Compound; Space group; Case; Theory; Average volume per atom [A^3/atom]; experiment
InGa3N2As2; Pm; +1.5% biaxial strain in the (001) plane; WC; 18.1; -
ferroelectric orthorhombic HfO₂; -; -; DFT (PBE); 11.3; HfO2 (P21/c): volume = 11.53 Å³/atom (diffraction)
TiSnSe₄; P3m1; uniaxial strain ∥ [0001]: +0.75%; PBE+D3(BJ); 23.7; -
delafossite AgInO2; R-3m; -1% biaxial strain in the (0001) plane; PET-MAD-S 1.6 (machine-learned potential); 14.5; unstrained AgInO2 (R-3m): volume = 14.63 Å³/atom (diffraction)
Mg₄Zn₃O₇; C2/m; C2/m ordering, 48% unlike pairs; DFT (PBEsol); 9.5; -
LaAgW2O8; C2/m; -1% biaxial strain in the (001) plane; DFT (PBEsol); 13.5; -
SnPtS₄; C2/m; -; PBE+D3(BJ); 20.8; -
In₂AsSb; P4̄m2; at 3 GPa; DFT (PBE); 31.0; -